{"formula": "rock-salt HfN", "sg": "Fm-3m", "xc": "SCAN", "calculated energy gap [eV]": 0.0, "experiment": "band gap 0 eV (a metal, no gap)"}
{"formula": "monoclinic Mg3Cd4HgS8", "sg": "Pm", "case": "on the lattice of Mg3Cd4HgSe8", "xc": "DFT-LDA", "calculated energy gap [eV]": 0.9}
{"formula": "SrGa2", "sg": "P6/mmm", "case": "on the lattice of CaGa2", "xc": "DFT (r2SCAN)", "remark": "doubtful: it relaxed to a cell whose proportions differ from the given one's by over 8%", "calculated energy gap [eV]": 0.0}
{"formula": "rhombohedral ScCl", "sg": "R-3m", "xc": "PBE+D2", "calculated energy gap [eV]": 0.0}
{"formula": "spinel CdIn2Se4", "sg": "Fd-3m", "xc": "DFT (PBE)", "remark": "doubtful: the gap is so narrow that the bands may be crossed or inverted", "calculated energy gap [eV]": 0.0, "experiment": "CdIn2Se4 (α, P-42m): band gap 1.55 eV (indirect, photoconductivity)"}
{"formula": "4H-SiC", "sg": "P63mc", "case": "started as P63mc", "xc": "HSE06@PBE", "calculated energy gap [eV]": 3.2, "experiment": "band gap 3.26 eV (4H polytype)"}
{"formula": "ZrTi3Se8", "sg": "P-4m2", "case": "+2% biaxial strain in the (100) plane", "xc": "GFN1-xTB (tight binding)", "calculated energy gap [eV]": 0.0}
{"formula": "MoSe2", "case": "2D form, on the lattice of MoS2", "xc": "HSE06@PBE", "calculated energy gap [eV]": 1.8}
{"formula": "monoclinic Mg2Zn3O5", "sg": "Cm", "case": "+2.4% biaxial strain in the (001) plane", "xc": "DFT (PBE)", "calculated energy gap [eV]": 1.7, "experiment": "Zn0.6Mg0.4O (alloy, wurtzite, P63mc): optical gap 4.35 eV (film, 298 K, direct-gap plot, excitonic edge, barrier layer, optical transmittance)"}
{"formula": "Pt3TeS2Se3", "case": "2D form, +2% biaxial strain in its plane", "xc": "PBE0@PBE", "calculated energy gap [eV]": 2.4}
{"formula": "Al2AsSb", "sg": "Pmn21", "xc": "GW (G0W0@PBE)", "calculated energy gap [eV]": 1.3}
{"formula": "trigonal Ge5Si7", "sg": "P3m1", "xc": "SCAN", "calculated energy gap [eV]": 0.4}
{"formula": "BaPbZr2O6", "sg": "P4/mmm", "xc": "DFT (PBEsol)", "calculated energy gap [eV]": 3.3}
{"formula": "orthorhombic Ta2WGeSi4", "sg": "Pmm2", "xc": "TPSS", "calculated energy gap [eV]": 0.0}
{"formula": "monoclinic Fe4PtNi3", "sg": "C2/m", "case": "+1% biaxial strain in the (001) plane", "xc": "DFT (PBE)", "calculated energy gap [eV]": 0.0}
{"formula": "cubic perovskite BaZrO3", "xc": "GW (G0W0@PBE)", "calculated energy gap [eV]": 4.6, "experiment": "band gap 5.3 eV (cubic perovskite)"}
{"formula": "CuPt-ordered GaAlAs2", "sg": "R3m", "case": "+2% biaxial strain in the (0001) plane", "xc": "GW (G0W0@PBEsol)", "calculated energy gap [eV]": 1.0}
{"formula": "InGa2AlSb4", "sg": "Pmm2", "xc": "hybrid DFT (HSE06)", "calculated energy gap [eV]": 0.7}
{"formula": "orthorhombic ZrP5", "sg": "Cmcm", "xc": "HSE03", "calculated energy gap [eV]": 0.0}
{"formula": "cubic HgF2", "sg": "Fm-3m", "xc": "PBE0@PBE", "calculated energy gap [eV]": 3.8}
{"formula": "monoclinic In2GaAlS6", "sg": "Cm", "xc": "DFT (PBEsol)", "calculated energy gap [eV]": 1.0}
{"formula": "tetragonal NaBiTi2O6", "sg": "P4mm", "case": "at 4 GPa", "xc": "HSEsol", "calculated energy gap [eV]": 3.7, "experiment": "Na0.5Bi0.5TiO3 (alloy, R3c) at ambient pressure: optical gap 3.03 eV (ceramic, UV-visible)"}
{"formula": "wurtzite CdSe", "sg": "P63mc", "xc": "HSE03", "calculated energy gap [eV]": 1.3, "experiment": "band gap 1.7 eV (300 K)"}
{"formula": "Ta2NbC3", "sg": "Immm", "case": "+1.8% shear strain between [100] and [010]", "xc": "DFT (r2SCAN)", "calculated energy gap [eV]": 0.0}